{"compound": "B2 AlPd", "space_group": "Pm-3m", "system": "hafnium incorporated on the palladium sublattice (Hf_Pd), 12.5% Hf", "method": "LAK", "average DOS within approximately ±0.4 eV of the Fermi level [states/eV per atom]": 0.311}
{"compound": "MgZn3S4", "space_group": "P3m1", "system": "Br substituting for S (site 7 of 8), 1 in 24", "method": "HSE06", "remark": "doubtful", "total spin magnetic moment of the cell [Bohr magnetons]": 0.500, "max. atomic spin moment ms [Bohr magnetons]": 0.010}
{"compound": "FeGeMnNV", "space_group": "Fmmm", "method": "PBEsol", "remark": "doubtful", "magnetic moment per atom [μB/atom]": 0.08}
{"compound": "MgNi4O8", "space_group": "R-3m", "method": "r²SCAN", "remark": "not the ground state", "lattice constant a [Å]": 5.651, "c-axis lattice parameter [Å]": 14.56}
{"compound": "CN3Ti2Zr2", "space_group": "R3m", "method": "PET-OMat-S (machine-learned potential)", "lowest zone-center optical phonon frequency (negative if imaginary) [cm-1]": 115.0}
{"compound": "Co3CuNi4", "space_group": "P4mm", "method": "SevenNet-l3i5 (machine-learned potential)", "elastic constant C44 [GPa]": 112.1, "ν_VRH": 0.304}
{"compound": "In8Mg", "system": "film with its surfaces parallel to the (001) planes, about 10 Å thick, with Cd for the outermost In", "method": "HSE06", "calculated bandgap energy [eV]": 0.00}
{"compound": "HKSe3", "space_group": "P-1", "method": "PET-OMat-S (machine-learned potential)", "remark": "doubtful: it relaxed to a cell whose proportions differ from the given one's by over 8%; without LO-TO splitting", "maximum zone-center phonon frequency (no LO-TO splitting) [cm-1]": 2208}
{"compound": "PtSiY", "space_group": "Pnma", "system": "neutral platinum-on-silicon antisite defect (Pt_Si), 24-atom cell", "method": "HISS+SOC", "average DOS within approximately ±0.4 eV of the Fermi level [states/eV per atom]": 0.347}
{"compound": "Ge4PdPt2", "space_group": "R-3m", "method": "SevenNet-0 (machine-learned potential)", "average volume per atom [Å³/atom]": 18.2}
{"compound": "Ca2MgPt4Si3", "space_group": "P-4m2", "system": "neutral silicon-on-platinum antisite defect (Si_Pt) (site 2 of 3), 30-atom cell, from the pure elements", "method": "r2SCAN+rVV10", "remark": "doubtful: it includes the strain energy of another functional's geometry", "formation enthalpy [eV]": 1.71}
{"compound": "LuAG (lutetium aluminium garnet)", "system": "yttrium incorporated on the lutetium sublattice (Y_Lu), 1 in 12", "expt.": "undoped Lu3Al5O12 (garnet, Ia-3d): band gap = 7.0 eV", "method": "AM05", "calculated width of the largest electronic gap close to EF [eV]": 4.582, "calculated energy of the lowest unoccupied state relative to the highest occupied state [eV]": 4.582}
{"compound": "AgAl3Ga2(010) slab", "space_group": "C2/m", "system": "13.0 Å film", "method": "r²SCAN", "average nearest-neighbor distance [Å]": 2.778, "distance between the top and bottom atomic planes of the slab [Å]": 11.38, "min. internuclear distance [Å]": 2.733}
{"compound": "ilmenite zinc tin trioxide", "expt.": "band gap = 3.7 eV (powder, optical absorption)", "method": "PBEsol", "calculated bandgap energy [eV]": 1.39}
{"compound": "CoRh2Ti2Zr", "space_group": "I4mm", "method": "HSE06", "remark": "doubtful", "max. atomic spin moment ms [Bohr magnetons]": 1.752}
{"compound": "Mn5NiS8", "space_group": "I-4m2", "system": "Co substituting for Mn (6-fold site), 1 in 10", "method": "HSE12s", "total spin magnetic moment of the cell [Bohr magnetons]": 14, "max. atomic spin moment ms [Bohr magnetons]": 4.128}
{"compound": "Co2GeLa4Si3", "space_group": "Cm", "method": "r²SCAN", "average distance between Ge and its 2 nearest neighbours [Å]": 2.456, "average distance between Si and its 2 nearest neighbours [Å]": 2.402}
{"compound": "Al9Ni2", "space_group": "P2_1/c", "method": "r²SCAN", "lattice constant a [Å]": 6.145, "b [Å]": 6.224, "c-axis lattice parameter [Å]": 8.603}
{"compound": "CdS3SeZn3", "space_group": "Pma2", "system": "neutral selenium monovacancy (V_Se), 32-atom cell, from the pure elements", "method": "PBEsol", "formation enthalpy [eV]": 2.94}
{"compound": "CoNi2Pd(11-20) slab", "space_group": "P-6m2", "system": "3.8 Å film", "method": "PBEsol", "work function Φ [eV]": 4.67}
{"compound": "Hf2TaIr5", "space_group": "Pbam", "method": "SevenNet-0 (machine-learned potential)", "G_Hill [GPa]": 29.12, "Hill-averaged Young's modulus [GPa]": 84.22, "highest Γ-point phonon frequency of the simulation cell [cm-1]": 148.6, "alloy formation enthalpy from the Pbam parent compounds Hf3Ir5 and Ta3Ir5 [meV per atom]": -7.958, "ν_VRH": 0.446, "longitudinal acoustic velocity (polycrystalline average) [km/s]": 3.956}
{"compound": "YInV2O8", "space_group": "I-4m2", "system": "Mo substituting for V (site 2 of 2), 1 in 8", "method": "mBEEF", "remark": "doubtful: it includes the strain energy of another functional's geometry", "substitutional energy [eV]": 2.20}
{"compound": "full-Heusler Co2SnTi(110) slab", "system": "4.2 Å film", "method": "PBEsol", "work function Φ [eV]": 4.18}
{"compound": "As3Fe4Nb2PZr2", "space_group": "Pm", "method": "HSE03", "calculated bandgap energy [eV]": 0.00}